DFT results

BaLaCuO5B [P4bm] was studied in DFT (r2SCAN), where its maximum magnetic moment on an individual atom equals 0.51 μ_B and its μ_0M equals 0.00 T.
Within DD-r2SCANH with spin-orbit coupling, Zn3MgO4 [Cm] is found to have a calculated VBM–CBM gap of 4.21 eV. Experiment gives Mg0.25Zn0.75O (alloy, wurtzite, P63mc) a band gap of 3.8 eV (film, 300 K, optical absorption).